Calculated properties

* cubic CaTiO3: r2SCAN meta-GGA volume 11.4 Å³/atom; vs observed: CaTiO3 (Pnma): volume 11.18 Å³/atom (298 K, diffraction)
* Y2Al3Si (10-17) surface (R-3m): r2SCAN meta-GGA surface energy 1.24 J/m2
* AgCuHgSnTe4 (I-4): r2SCANh computed band gap 0.31 eV
* InSeS (P21/c): rev-vdW-DF2 energy of formation -0.38 eV/atom
* AlGe (P-1): r2SCAN meta-GGA volume 21.1 Å³/atom
* Sr2GdCu3O7 (Pmmm): r2SCAN+U computed band gap 0.00 eV
* ScIr3B (Pm-3m): r2SCAN meta-GGA net moment 0.00 μB/atom
* Nb5GaSb2 (001) surface (I4/mcm): r2SCAN meta-GGA work function 3.84 eV
* zinc-blende BeO: r2SCAN meta-GGA bulk modulus 225 GPa; vs observed: BeO (wurtzite, P63mc): bulk modulus 224 GPa
* Co5Al4Ge (P4/mmm): r2SCAN meta-GGA (remark: the magnetic order is undecided) largest atomic moment 0.82 μB, magnetisation 0.00 T, size of the spin polarisation at Fermi level 0.00 %
* Cs12KAu4 (Im-3), neutral K-site vacancy (VK): r2SCAN meta-GGA change of the net moment by a vacancy 0.00 μB
* Ba2Ag2Se3 (C2/m): an optimally tuned hybrid with spin-orbit coupling computed band gap 2.54 eV
* CuZn2GaTe4 (I-42m), neutral Cu-site vacancy (VCu): r2SCAN meta-GGA change of the net moment by a vacancy 0.00 μB
* Tb2Ir2Sn (11-1) surface (C2/c): r2SCAN meta-GGA surface energy 1.25 J/m2
* ZnTeO4 (P21/c): r2SCAN meta-GGA density 6.30 g/cm³, energy above competing phases -23 meV/atom, cohesive energy 3.77 eV/atom
* BiScTe3 (R3m), neutral Bi-site vacancy (VBi), at the Bi-rich extreme: r2SCAN meta-GGA defect formation energy 1.73 eV